DFT results

orthorhombic WTiSiGe3 in #38 was studied in HSE12+SOC, where its electronic density of states near the Fermi level (within about 0.2 eV) equals 0.285 states/eV per atom.
orthorhombic Ca3MgO4 in #47 was studied in HSE06 hybrid DFT, where its lattice parameter a equals 3.289 Å, its length of lattice vector b equals 4.709 Å, its unit-cell parameter c equals 6.619 Å, its ρ equals 3.378 g/cc and its nearest-neighbor distance averaged over all atoms equals 2.288 Å.
Within vdW-DF-cx, orthorhombic WTiMo2Te8 in #25 (1.5 GPa) is found to have a calculated bandgap energy of 0.00 eV.
Within DFT (PBEsol), tetragonal BeMgSn2As4 in #121 is found to have an enthalpy of formation of -0.20 eV/atom.
GeTe2 in Fdd2 (-1.5% biaxial strain in the (001) plane) was studied in r2SCAN meta-GGA (remark: without LO-TO splitting), where its highest Γ-point phonon frequency equals 262 cm^-1.
monoclinic SbScSe2Te in #8 was studied in r2SCAN+D3(BJ), where its CBM effective mass equals 0.61 m₀.
In the lab, V2O5 (Pmmn) shows a static permittivity of 13.84. B-vanadium(V) oxide was studied in r2SCAN meta-GGA, where its total (electronic + ionic) dielectric constant equals 91.4.
As measured, RbIO3 (R3m) has an optical gap of 4.0 eV (at an unstated temperature). orthorhombic rubidium iodate (RbIO3) in #31 was studied in HSE06 hybrid DFT, where its calculated minimum vertical band gap equals 3.352 eV and its median photon energy hν for optical transitions equals 7.980 eV.
Within DFT-LDA, orthorhombic distrontium cuprate (Sr2CuO3) in #71 is found to have an electronic density of states near the Fermi level (within about 0.2 eV) of 0.113 states/eV per atom.
monoclinic HCoO2 in #4 was studied in DFT-LDA, where its calculated bandgap energy equals 0.15 eV.
Measurements on GeO2 (P42/mnm) find a band gap of 4.68 eV (rutile, 10 K, optical absorption). Within HSE06 hybrid DFT, rutile germania in #136 is found to have a calculated bandgap energy of 3.69 eV.
Within DFT (PBEsol), monoclinic ordered Ba2PCl0.5Br0.5 in #10 is found to have a cell volume per atom of 35.0 Å³/atom.